Computed values

crystal; space group; system; functional; remark; result; experimental value
Fe3Zr2Ge; #194; -3.6% equibiaxial strain in (0001); DFT-r2SCAN; -; magnetic moment 0.7 Bohr magnetons per atom; -
LaAlPAs; P3m1; -; MACE-MPA-0 (machine-learned potential); -; formation enthalpy -0.6 eV atom⁻¹; -
Heusler AlCo2V; -; -; DFT-r2SCAN; -; magnetic moment 0.5 Bohr magnetons per atom; saturation moment per atom 0.412 μB (L2_1/B2, partial B2 disorder)
Mn3LiCsO6; #5; -; DFT-PBEsol; -; max. atomic spin moment ms 3.415 μB; -
A15 PtCr3; -; P42/mmc before relaxation; SevenNet-l3i5 (machine-learned potential); -; volume 13 Å^3/atom; volume 13.03 Å³/atom (diffraction)
V2CrMnO6; P21/m; -; PBE+U; -; magnetic moment 1.1 Bohr magnetons per atom; -
Li2AgF6; P42/mnm; -; DFT-PBEsol; -; "lattice parameter a 4.726 angstrom; c 9.016 angstrom; mass density 3.888 g cm⁻³; nearest-neighbor distance averaged over all atoms 1.921 angstrom"; -
ScBa2SbO6; #123; -; DFT-r2SCAN; -; calculated lowest direct bandgap 1.399 eV; ScBa2SbO6 (Fm-3m): band gap 4.2 eV (powder, diffuse reflectance)
Ti2HfPb3O9; #25; -; DFT-PBEsol; doubtful; directionally averaged hole effective mass (harmonic mean) 0.494 mₑ; -
MgLaYO4; I4mm; -; DFT-r2SCAN; -; formation enthalpy -3.5 eV atom⁻¹; -
alpha-rhodium(III) oxide; -; +1.6% equibiaxial strain in (0001); DFT-PBE; -; lowest zone-centre optic mode frequency (negative when imaginary) 186.0 cm⁻¹; -
Pd2Pt4GeSi2; #71; -; DFT-r2SCAN; -; "lattice parameter a 3.940 angstrom; b 3.961 angstrom; c 18.24 angstrom; mass density 13.09 g cm⁻³; nearest-neighbor distance averaged over all atoms 2.470 angstrom; shortest bond length from Ge to its first coordination sphere 2.539 angstrom"; -